Calculated properties

formula; space group; functional; calculated bandgap [eV]; measured
monoclinic LaBi2O4Br; P21/c, monoclinic; HSE06; 3.21; -
PoO2; Fm-3m; HSE06; 2.58; -
monoclinic NaAlMo2O8 (sodium aluminum molybdate); C2/c, monoclinic; HSE06; 5.32; optical gap 4.5 eV (monoclinic, ceramic, diffuse reflectance)
geikielite (magnesium titanium trioxide); -; r²SCAN; 4.06; band gap 3.7 eV (298 K)
Ge2Te3; C2; r²SCAN; 1.08; -
monoclinic CsLiCl2; C2/c, monoclinic; HSE06; 6.53; -
cubic ZrPdSn; F-43m, cubic; HSE06; 0.66; -
Ca4CdS5; R3m; GW (G₀W₀@r2SCAN); 3.50; -
Ag6Ga5; Cm; r²SCAN; 0.00; -
rhombohedral CdAlSbTe; R3m, rhombohedral; GW (G₀W₀@HSE06); 2.02; -
ABW-type RbAlSiO4; -; PBE0; 6.92; -
tetragonal Zr3TiO8; I-42m, tetragonal; DD-r2SCANH with spin-orbit coupling; 5.64; -
tetragonal KNa(OH)2; I4/mcm, tetragonal; HSE06; 5.41; -
Na4SiO4; P-1; r²SCAN; 3.98; -
orthorhombic TiVO4; C2221, orthorhombic; HSE06; 2.21; -
triclinic Co13Ni2; P-1, triclinic; r²SCAN; 0.00; -
monoclinic BiInS2; P21/m, monoclinic; HSE06 with spin-orbit coupling; 0.00; -
YbMnO3; Pnma; HSE06; 2.27; YbMnO3 (P63cm): optical gap 1.35 eV (powder, absorption edge)
monoclinic Li4B2O5; C2/c, monoclinic; HSE06; 6.82; -
tetragonal Mg14ZnMnO16; P4/mmm, tetragonal; r2SCAN+U; 3.06; -
Y2GaS; Cmcm; r²SCAN; 0.00; -
tetragonal Li2MgSnSe4; I-4, tetragonal; DD-RSH-CAM with spin-orbit coupling; 3.45; Li2MgSnSe4 (orthorhombic): band gap 2.62 eV
tetragonal YNiAl5; P4/mmm, tetragonal; r²SCAN; 0.00; -
monoclinic Ag2Ga2SeS3; C2, monoclinic; HSE06; 2.01; -